DFT results

LaLuNb$_{2}$O$_{8}$ in Cm, no. 8, +1% biaxial strain in the (001) plane by vdW-DF-cx → computed smallest direct gap 3.057 eV
HfSnPt$_{2}$Se$_{8}$ in P2/m, no. 10, +2.4% uniaxial strain along [100] by N12-SX → computed smallest direct gap 1.326 eV
Li$_{2}$ZnSiSe$_{2}$S$_{2}$ in C2, no. 5 by r2SCAN → computed smallest direct gap 3.583 eV
rhombohedral perovskite lanthanum aluminum oxide, +1.2% uniaxial strain along [1-100] by r2SCAN+SOC → computed smallest direct gap 4.182 eV; vs measured: unstrained LaAlO3 (R-3c): band gap 5.6 eV (single crystal, optical measurement)
Ag2HgSnTe4 in I-42m by HSE06 → computed smallest direct gap 0.260 eV
cubic SrF2 in Fm-3m by HSE06 → computed smallest direct gap 9.099 eV
Al$_{6}$P$_{5}$As in C222, no. 21, at 1 GPa by DD-RSH-CAM → computed smallest direct gap 2.283 eV
BaZn$_{2}$O$_{3}$ in Immm, no. 71 by PBEsol → computed smallest direct gap 2.029 eV